Within PBEsol, NbZrW2C4 [P2/m, #10] (in the unit cell of HfZrW2C4) is found to have a bulk modulus B of 302 GPa.
Within PBEsol, Nb5Ni [Cmmm, #65] (uniaxial strain ε = +2% along [001]) is found to have an average volume per atom of 16.4 Å³/atom. Measurements on unstrained Nb5Ni (Fd-3m) find a volume of 16.44 Å³/atom (diffraction).
Rh3Co [Pm-3m, #221] was studied in r2SCAN, where its DOS near E_F (about ±0.2 eV) equals 0.995 states/eV per atom, its Fermi-surface average of v_F equals 4.056 10⁵ m/s, its spin polarisation in the vicinity of the Fermi level equals -33.96 % and its largest single-site spin moment (m_max) equals 2.265 μB.
Mg2InSbO6 [R3, #146] (uniaxial strain ε = +2% along [0001]) was studied in HSE06+BSE, where its optical reflectance for 589 nm light equals 11.27 % and its index of refraction n for 589 nm light equals 2.010.
TiMnFe2Ir2Al2 [Fmm2, #42] was studied in PBEsol, where its formation energy from the elements equals -0.57 eV per atom.
CuMnO2 [P-1, #2] (under uniaxial strain of +1% in the [100] direction, other dimensions fixed) was studied in PBEsol, where its magnetic moment equals 0.00 Bohr magnetons per atom.
Within HSE06, ordered Mg1.5Zn0.5PbS2Se [P1, #1] ((001) plane strained biaxially by -0.75%) is found to have an average volume per atom of 26.4 Å³/atom.
Ti4CoAu [P4/mmm, #123] was studied in LAK, where its DOS near E_F (about ±0.2 eV) equals 0.529 states/eV per atom, its spin polarisation in the vicinity of the Fermi level equals 11.37 % and its largest single-site spin moment (m_max) equals 1.373 μB.